How well do first-principles methods describe Ag3SI (R3)?

Lattice constant c. Calculations give 8.586 Å with PBE and 8.547 Å with r2SCAN. In the lab it is 8.43 Å (diffraction) and 8.456 Å (diffraction).

Volume. Calculations give 26.48 Å³/atom with vdW-DF2, 22.14 Å³/atom with PBEsol, 21.08 Å³/atom with PET-OMAD-S+D3(BJ) (machine-learned potential), 22.33 Å³/atom with HSE06+D3, 24.08 Å³/atom with PBE, 21.25 Å³/atom with LDA, 22.98 Å³/atom with vdW-DF-cx, 23.15 Å³/atom with r²SCAN+D4, 23.17 Å³/atom with rev-vdW-DF2, 23.62 Å³/atom with r2SCAN, 22.61 Å³/atom with PBE+D3(BJ), 22.99 Å³/atom with r²SCAN+rVV10 and 23.95 Å³/atom with PET-MAD-S 1.6 (machine-learned potential). Measurements give 23.06 Å³/atom (diffraction) and 23.27 Å³/atom (diffraction).

Lattice constant a. Calculations give 6.966 Å with PBE and 6.918 Å with r2SCAN. In the lab it is 6.883 Å (diffraction) and 6.904 Å (diffraction).